First-principles data

TeSeO4 [Ima2], -4.5% biaxial strain in the (100) plane by r²SCAN -> atomic volume 14.3 Å3/atom; vs expt.: unstrained TeSeO4 (P1): volume = 15.14 Å³/atom (diffraction)
C26H26S2 [P-1], at 4 GPa by rVV10 -> atomic volume 7.6 Å3/atom; vs expt.: C26H26S2 (P-1) at ambient pressure: volume = 9.44 Å³/atom (120 K, diffraction)